LaZn2Al2 (I4/mmm) by r²SCAN => volume per atom 20 Å^3/atom [experimental value: volume = 20.29 Å³/atom (diffraction)]
Ti2AgCuAl2 (P-6m2, hexagonal) by MACE-MPA-0 (machine-learned potential) => lowest zone-centre optic mode frequency (negative when imaginary) 69.80 cm-1
VCuZn6 (P4/mmm) by HSE => bulk modulus B 105 GPa
Y2SiSe (R-3m, rhombohedral) by r²SCAN-L => density of states within about 0.2 eV of the Fermi energy 0.179 states/eV per atom, mean magnitude of the group velocity on the Fermi surface 4.684 10⁵ m/s
alpha′-Ag3In (Pm-3m, cubic), +1% [111] uniaxial strain, lateral dimensions fixed by WC => lowest zone-centre optic mode frequency (negative when imaginary) 96.11 cm-1
Mg2CdZnO4 (R3m, rhombohedral) by r²SCAN => hole effective mass mh* harmonically averaged over directions 1.171 mₑ
MgYIr2Ga2 (P-3m1, trigonal) by r²SCAN => a-axis lattice constant 4.316 Å, c-axis length 6.548 Å, density 10.02 g/cc, nearest-neighbor distance averaged over all atoms 2.646 Å
RbLiWO4 (I-4, tetragonal) by r²SCAN0 => calculated electronic band gap 7.6 eV
MoAsP (C2/m, monoclinic) by revTPSS (remark: doubtful: it includes the strain energy of another functional's geometry) => E_form -0.4 eV per atom
ScGa2AlN4 (Cmmm, orthorhombic), biaxially strained by +2% in the (010) plane by PET-MAD-S 1.6 (machine-learned potential) (remark: without LO-TO splitting) => highest Γ-point phonon frequency 713 cm-1
ZrAgAl (I4mm) by GGA-PBEsol => density of states within about 0.2 eV of the Fermi energy 0.492 states/eV per atom, mean magnitude of the group velocity on the Fermi surface 4.367 10⁵ m/s, arithmetic mean of the Voigt and Reuss shear moduli 55.28 GPa, polycrystalline Young's modulus (Hill) 143.1 GPa, C11 164.4 GPa, C12 88.93 GPa
Al3PBi2 (P3m1, trigonal) by DFT-LDA => E_form -0.1 eV per atom
SnPbSi4C2Ge4 (Cm, monoclinic) by SevenNet-0 (machine-learned potential) => bulk modulus B 67 GPa
CdMg6S7 (R3m, rhombohedral) by GGA-PBEsol => bulk modulus B 58 GPa
SrSnO3 (R-3) by r²SCAN => volume per atom 15 Å^3/atom [experimental value: SrSnO3 (Pnma): volume = 13.07 Å³/atom (diffraction)]
Ga4AlP4As (I-4m2, tetragonal) by DFT-LDA => E_form -0.4 eV per atom